{"formula": "In3AlP2Sb2", "sg": "P3m1", "xc": "HISS", "theoretical band gap [eV]": 0.46}
{"formula": "TaRu3B", "sg": "Pm-3m", "xc": "HSE03+SOC", "theoretical band gap [eV]": 0.00}
{"formula": "SnSi5N8", "sg": "Pm", "xc": "PBEsol", "theoretical band gap [eV]": 2.94}
{"formula": "MgTiRhGa", "sg": "F-43m", "xc": "TPSSh", "theoretical band gap [eV]": 1.17}
{"formula": "gahnite (ZnAl2O4)", "case": "-2.25% strain applied along the [111] axis", "xc": "PBEsol", "theoretical band gap [eV]": 3.91}
{"formula": "CaSnN2", "sg": "I-42d", "measured": "CaSnN2 (R-3m): band gap = 2.3 eV (UV-vis diffuse reflectance)", "xc": "HSE06", "theoretical band gap [eV]": 2.39}
{"formula": "Hg5S3SeTe", "sg": "R3m", "case": "on the lattice of Cd5S3SeTe", "xc": "AM05+U", "theoretical band gap [eV]": 0.00}
{"formula": "In3GaAs4", "sg": "P-4m2", "measured": "In0.75Ga0.25As (alloy, F-43m): band gap = 0.57 eV (12 K, band-to-band photoluminescence peak)", "xc": "HSEsol", "theoretical band gap [eV]": 0.55}
{"formula": "Ba4Sn3GeO12", "sg": "P1", "xc": "DD-RSH-CAM", "theoretical band gap [eV]": 5.90}
{"formula": "W2NbRu2Cu", "sg": "P4mm", "case": "on the lattice of Ta2NbRu2Cu", "xc": "HSE06", "theoretical band gap [eV]": 0.00}
{"formula": "Fe5Ni", "sg": "P4/mmm", "case": "+3% strain applied along the [001] axis", "xc": "PBEsol+DMFT", "remark": "not the ground state", "theoretical band gap [eV]": 0.00}
{"formula": "pyrite-type SiN2", "xc": "TASK", "theoretical band gap [eV]": 6.27}
{"formula": "KNaCdTe2", "sg": "I-4m2", "xc": "HSE06", "theoretical band gap [eV]": 1.77}
{"formula": "Sr2AlBiO6", "sg": "I4/m", "xc": "TASK", "theoretical band gap [eV]": 1.95}
{"formula": "CdHg4STe4", "sg": "Imm2", "xc": "optB86b-vdW", "theoretical band gap [eV]": 0.00}
{"formula": "TiCuGe", "sg": "P4/nmm", "case": "lattice fixed to that of ZrCuGe", "xc": "PBEsol", "theoretical band gap [eV]": 0.00}
{"formula": "BaS2", "sg": "Immm", "measured": "BaS2 (C2/c): band gap = 2.72 eV (nanostructure, diffuse reflectance)", "xc": "r2SCAN", "remark": "doubtful: two programs disagree under PBEsol", "theoretical band gap [eV]": 1.30}
{"formula": "CsK2Cl3", "sg": "P-3m1", "xc": "HSE06", "theoretical band gap [eV]": 6.28}
{"formula": "CrN2", "sg": "P-6m2", "xc": "r2SCAN", "theoretical band gap [eV]": 0.58}
{"formula": "Ta4Ge3Sn", "sg": "Pm", "xc": "HSE06", "theoretical band gap [eV]": 0.00}
{"formula": "B3N2P", "sg": "I-4m2", "case": "-2.4% uniaxial strain along [110]", "xc": "GAM", "theoretical band gap [eV]": 1.09}
{"formula": "KRbZrClI3Br2", "sg": "P1", "xc": "HSE06", "theoretical band gap [eV]": 3.11}
{"formula": "CsKAuSb", "sg": "Ama2", "xc": "r2SCAN-L", "theoretical band gap [eV]": 1.46}
{"formula": "BaCaPbBi", "sg": "Pmmm", "xc": "rev-vdW-DF2", "theoretical band gap [eV]": 0.00}
{"formula": "In6GaAs3Sb4", "sg": "Cm", "case": "at 4 GPa", "xc": "SOGGA", "theoretical band gap [eV]": 0.00}
{"formula": "CdZnSeTe", "sg": "I212121", "case": "at 6 GPa", "xc": "optB88-vdW", "theoretical band gap [eV]": 0.82}
{"formula": "Al3NAs2", "sg": "I-4m2", "xc": "LDA", "theoretical band gap [eV]": 0.27}
{"formula": "KRb3Pt2H4", "sg": "P-4m2", "xc": "r2SCAN", "theoretical band gap [eV]": 2.11}
{"formula": "Al4Te3SeAt4", "sg": "P1", "case": "at 1 GPa", "xc": "DD-PBE0", "theoretical band gap [eV]": 2.05}
{"formula": "LaRh2Si2N", "sg": "I4/mmm", "case": "(100)-plane biaxial strain: +4.5%", "xc": "PBEsol", "theoretical band gap [eV]": 0.00}
{"formula": "AgCu7", "sg": "Fm-3m", "xc": "HSE06", "theoretical band gap [eV]": 0.00}
{"formula": "Cs3PO2S2", "sg": "Imm2", "xc": "PBE0-1/3", "theoretical band gap [eV]": 5.52}